DFT results

crystal; symmetry; system; method; result; experiment
Ti2Fe2RhPtAl2; P-4m2; -; PBEsol; "lattice constant a 4.204 Å; lattice constant c 5.946 Å"; -
HfAuIn; Cmcm; Cu atom occupying an Au lattice site (Cu_Au), 1 in 10; r2SCAN; "lattice constant a 3.416 Å; lattice constant b 22.07 Å; lattice constant c 3.396 Å; mean distance from the doped site to its 8 nearest neighbours 2.877 Å; change in volume per atom -0.923 %"; -
RbDyO2; R-3m; -; PBEsol; "lattice constant a 3.461 Å; lattice constant c 19.32 Å; density 6.956 g/cm³; mean distance to the nearest neighbour 2.447 Å; shortest distance between two atoms 2.301 Å"; a = 3.48, c = 19.4 Å (diffraction)
Ti2IrRhCo2Al2; P-4m2; Cu atom occupying a Co lattice site (Cu_Co) (site 1 of 2), 1 in 8; PBEsol; "lattice constant a 4.207 Å; lattice constant c 5.947 Å; mean distance from the doped site to its 8 nearest neighbours 2.587 Å; change in volume per atom 0.568 %"; -
Zr2TaNb3N6; Pm; -; r2SCAN; "lattice constant a 3.027 Å; lattice constant b 5.569 Å; lattice constant c 8.021 Å"; -
L12 Fe3Ga; -; Be atom occupying a Fe lattice site (Be_Fe), 16.7% Be; PBEsol; "lattice constant a 3.552 Å; mean distance from the doped site to its 12 nearest neighbours 2.512 Å; change in volume per atom -3.780 %"; -
Mg2SeI2; -; freestanding sheet; r2SCAN; "lattice constant a 4.041 Å; height between the outermost atoms 6.519 Å"; -
Mg3Cu2Zn2P4; P-3m1; -; r2SCAN; "lattice constant a 3.911 Å; lattice constant c 13.51 Å"; -